Simulation summary

tetragonal erbium vanadate(0 0 1) slab [#88]
functional: r2SCAN+rVV10
remark: 4f levels left out
VBM depth below vacuum: 7.68 eV

orthorhombic NaCdBi [#62]
functional: r2SCAN+rVV10, from the elastic constants
longitudinal sound velocity vl (polycrystalline average): 2.69 km s⁻¹
polycrystalline transverse sound velocity: 1.38 km s⁻¹
elastic Debye temperature: 150 K

orthorhombic SrNdCuS3 [#62]
functional: r2SCAN meta-GGA
r2SCAN electronic dielectric constant: 6.79

Zr6Cu7Zn16 [Fm-3m], (111) surface
functional: DFT (PBEsol)
E_surf: 1.73 J/m2

Zr2Pd [I4/mcm]
functional: r2SCAN meta-GGA
volume per atom: 20.2 Å3/atom
experimental value: Zr2Pd (I4/mmm): volume = 19.87 Å³/atom (diffraction)

orthorhombic Ag3PSe4 [#31]
functional: QSGW with the vertex
fundamental gap from vertex-corrected quasiparticle self-consistent GW: 1.69 eV
smallest direct gap in vertex-corrected quasiparticle self-consistent GW: 1.88 eV

monoclinic MgV8O20 [#6]
functional: r2SCAN+rVV10
density: 3.53 g/cm^3
signed distance to the hull of all other phases (positive above): 45 meV/atom
atomization energy per atom: 5.95 eV atom⁻¹
electronic density of states at the Fermi level N(EF): 0.24 per eV per atom

Ba2GeS4 [P21/m]
functional: r2SCAN meta-GGA
r2SCAN electronic dielectric constant: 4.58

cubic YZr3N4 [#221]
functional: DFT (PBEsol)
modulus of rigidity: 162 GPa
elastic modulus: 398 GPa

monoclinic NaHgGe [#14]
functional: r2SCAN meta-GGA
bulk modulus: 33 GPa

InAlSe3 [P61], (11-20) surface
functional: r2SCAN+rVV10
VBM depth below vacuum: 6.07 eV

cubic LiWRu2(2 1 0) slab [#225]
functional: r2SCAN meta-GGA
electron work function: 4.03 eV

monoclinic Cu2CdSiTeSe3 [#8]
functional: r2SCAN+rVV10
energy separation to the next conduction band at the CBM: 1.09 eV
smallest energy separation to the next band among states near the valence band maximum: 0.00 eV
minimum eigenvalue of the hole effective-mass tensor: 0.46 m_0
hole effective mass in the heaviest direction: 1.51 m_0
energy separation between the VBM and the opposite-spin valence band edge: 0.00 eV
energy separation to the next band at the valence band maximum: 0.02 eV

monoclinic Na3GaSe3 [#14]
functional: r2SCAN+rVV10
density: 3.59 g/cm^3
signed distance to the hull of all other phases (positive above): -3 meV/atom
atomization energy per atom: 3.22 eV atom⁻¹

MgZrO3 [R3c]
functional: a search for surface states (r2SCAN)
remark: may differ on a face or cut of like energy
computed extent of unoccupied surface states into the band gap: 0.21 eV
computed intrusion of filled surface bands into the bulk gap: 0.58 eV
computed combined extension of occupied and unoccupied surface states into the gap: 0.79 eV

Sc2Ni3P4 [Cmce]
functional: r2SCAN meta-GGA
bulk modulus: 140 GPa

monoclinic SrAu11Tl [#12]
functional: r2SCAN meta-GGA
enthalpy of formation: -0.17 eV atom⁻¹

cubic CaCd3S4 [#215]
functional: r2SCAN+rVV10
bulk modulus: 57 GPa

trigonal Mg2CdO3 [#164]
functional: G0W0 with the Bethe-Salpeter equation (from r2SCAN)
energy of the lowest-lying direct excitonic state at the G₀W₀+BSE level: 4.10 eV
computed exciton binding energy Eb accounted for in the optical band gap: 0.39 eV

HgCd3S4 [P-43m]
functional: r2SCAN+rVV10
density: 5.50 g/cm^3
signed distance to the hull of all other phases (positive above): 15 meV/atom
atomization energy per atom: 2.75 eV atom⁻¹

monoclinic Fe3Ga2Ge4 [#8], nonmagnetic calculation
functional: r2SCAN meta-GGA
density: 8.13 g/cm^3
atomization energy per atom: 3.75 eV atom⁻¹
electronic density of states at the Fermi level N(EF): 0.534 per eV per atom

triclinic La4NiSi5O18 [#1]
functional: r2SCAN0
computed direct gap Eg^dir: 3.57 eV
density: 4.34 g/cm^3
signed distance to the hull of all other phases (positive above): 156 meV/atom

PbGe4O9 [C2]
functional: r2SCAN meta-GGA
modulus of rigidity: 51 GPa
elastic modulus: 133 GPa

orthorhombic MgSiAsP [#24]
functional: r2SCAN meta-GGA
enthalpy of formation: -0.47 eV atom⁻¹

ZrCl [Fm-3m]
functional: r2SCAN meta-GGA
computed electronic band gap: 0.00 eV

orthorhombic K2Ag2ZrSe4 [#21]
functional: r2SCAN+rVV10
net magnetic moment μ: 0.00 μB/atom

trigonal MoAlSi [#153]
functional: r2SCAN meta-GGA
remark: −0.78 eV and −1.05 eV on other faces
E_ads of H2O (r2SCAN): -0.81 eV

tetragonal Pd6PbTe2 [#107]
functional: r2SCAN meta-GGA
enthalpy of formation: -0.34 eV atom⁻¹

tetragonal CaSc2Au3(1 1 1) slab [#123]
functional: r2SCAN meta-GGA
E_surf: 1.11 J/m2

HeHf16 [P3m1], no spin
functional: r2SCAN meta-GGA
density: 13.01 g/cm^3
atomization energy per atom: 5.80 eV atom⁻¹
electronic density of states at the Fermi level N(EF): 0.84 per eV per atom

Hf2Pb [I4/mmm], no spin
functional: r2SCAN+rVV10
computed electronic band gap: 0.00 eV

orthorhombic BaRhSn4(1 3 0) slab [#63]
functional: RPBE
electron work function: 3.83 eV